Calculated properties

The (10-1) surface plane of BaSrSiSe₄ (No. 11) was studied in r²SCAN+rVV10, where its IP equals 4.26 eV.
Ti₂IrAl₃ (No. 194) was studied in DFT-r2SCAN, where its volume equals 15.5 Å³ per atom.
Within DFT-r2SCAN, the (0001) surface of K2Al2Sb2O7 (P-3m1) is found to have a specific surface energy of 0.25 J m-2.
ordered Hf₀.₂₅Ti₀.₇₅C (No. 166) was studied in DFT-r2SCAN, where its compression modulus equals 255 GPa.
Mn2AlN (P63/mmc) (double counting: fixed, bands: pbesol, kelvin: 600) was studied in PBEsol+DMFT at 600 K with a fixed double counting, paramagnetic, where its DMFT gap in the paramagnetic phase equals 0.0 eV, its DMFT local moment m_loc on long timescales equals 2.41 μ_B and its largest equal-time local moment along one axis in DMFT equals 2.94 μ_B.
Within DFT-r2SCAN, RbCO₂F (No. 14) is found to have a compression modulus of 12 GPa.
Within DFT-r2SCAN, CrFe₃As₄ (No. 6) is found to have a calculated density of 7.25 g cm⁻³, an E_compound − E_competing phases of 49 meV atom⁻¹, an atomization energy per atom of 3.75 eV/atom and a DOS(EF) of 0.52 per eV per atom.
VRuBe₄ (No. 216) was studied in the RPA on formation and cohesion (on r²SCAN's orbitals), where its E_f (RPA) equals -0.448 eV/atom.
The (010) surface of Mn5Fe (Cmmm) was studied in DFT-r2SCAN, where its electron work function equals 4.04 eV.
Within r²SCAN+rVV10, Sc2SiSe (Cmcm) is found to have a G-modulus of 65 GPa and a Young's modulus of elasticity of 158 GPa.
Within DD-RSH-CAM with spin-orbit coupling, β-InSe is found to have a calculated band gap of 1.51 eV. In experiments on it, the band gap is 1.34 eV (as the energy of the lowest free exciton, at 17 K, by optical absorption, on a single crystal).
Ba3SrN2F2 (R3m) was studied in DFT-r2SCAN, where its G-modulus equals 26 GPa and its Young's modulus of elasticity equals 67 GPa.
Within DFT-r2SCAN, alpha-BeO is found to have a compression modulus of 225 GPa. In the lab, BeO (P63mc) shows a bulk modulus of 222.83 GPa (wurtzite, 298 K, isothermal, Hill average of single-crystal elastic constants, ultrasonic pulse).
ordered Sb₂Se₁.₅S₁.₅ (No. 26) was studied in a photovoltaic cell's simulation (drift-diffusion, with HSE06's gap and AMSET on r²SCAN's bands), where its Voc under 405 nm laser irradiation equals 0.98 V.
Al₄V₂O₉ (No. 165) was studied in DFT-HSE06, where its calculated minimum direct band gap equals 2.62 eV, its calculated density equals 4.34 g cm⁻³ and its E_compound − E_competing phases equals 32 meV atom⁻¹.
Ga₈BiAs₇ (No. 216) was studied in DFT-r2SCAN (remark: without spin-orbit coupling), where its calculated band gap equals 0.22 eV.
Mg₃FeO₄ (No. 221) was studied in r²SCAN+U (remark: the magnetic order is undecided), where its max. atomic moment equals 3.40 μ_B and its net magnetization equals 0.00 T.
Within DFT-HSE06, H-LaBO₃ is found to have a calculated minimum direct band gap of 6.56 eV, a calculated electronic band gap Eg with SOC included of 6.23 eV, a calculated density of 5.11 g cm⁻³ and an E_compound − E_competing phases of 10 meV atom⁻¹. When it is measured, the density is 5.12 g/cm³ (high-temperature monoclinic, X-ray density).
Within DFT-r2SCAN, MgMo3S4 (P-1) is found to have a compression modulus of 93 GPa.
The (110) surface plane of B2 RuAl (No. 221) was studied in DFT-r2SCAN, where its specific surface energy equals 2.44 J m-2.
Within AFQMC on cohesion (against r²SCAN), CaO3 (Aea2) is found to have an auxiliary-field quantum Monte Carlo correction to the cohesive energy of -0.14 eV/atom.
Ba₂CdTe₃ (No. 62) was studied in G0W0 with the Wannier-Mott model (from r²SCAN) (remark: with the binding by the Wannier-Mott model), where its calculated G0W0+BSE optical gap equals 2.61 eV and its lowest direct excitonic transition energy from G₀W₀ and the Bethe–Salpeter equation equals 2.61 eV.
Within HSE06 with spin-orbit coupling, NbTe₃ (No. 63) is found to have a HSE06 band gap reduction due to spin-orbit coupling of 0.00 eV and an Eg (HSE06, no SOC) of 0.00 eV.
HfMnSi (No. 62) was studied in DFT-r2SCAN, where its ΔHf equals -0.73 eV/atom.
The (010) surface of Y3Pd (Pnma) was studied in DFT-r2SCAN, where its specific surface energy equals 1.10 J m-2.
Mn₄Fe₂Ga₃ (No. 164) was studied in DFT-r2SCAN, where its magnetization M equals 2.10 Bohr magnetons per atom.
Within Boltzmann equation in r²SCAN, NiOsO₄ (No. 65) (temperature: 300) (remark: without scattering by electrons or spins) is found to have a Tr(κL)/3 at 300 K from DFT (r2SCAN) and the Boltzmann transport equation of 24.70 W m⁻¹ K⁻¹, a r2SCAN BTE phonon thermal conductivity κph in the direction of poorest heat conduction at 300 K of 16.27 W m⁻¹ K⁻¹ and a ratio of largest to smallest principal lattice thermal conductivity at 300 K from the phonon Boltzmann equation at the r²SCAN level of 2.29.
RaSrNBr (R-3m) was studied in r²SCAN+rVV10, where its compression modulus equals 45 GPa.
LuSc(BO₃)₂ (No. 148) was studied in derived from DFT (r²SCAN), where its r²SCAN bandgap before the G₀W₀ correction equals 5.03 eV.
Within DFT-r2SCAN, MAX-phase Ti₂AlN is found to have a magnetization M of 0.00 Bohr magnetons per atom.
FeRh2Cd (Fm-3m) was studied in DFT-r2SCAN, where its volume equals 14.8 Å³ per atom.
Within DFT-r2SCAN, C49 TiSi₂ (No. 63) is found to have a magnetization M of 0.00 Bohr magnetons per atom.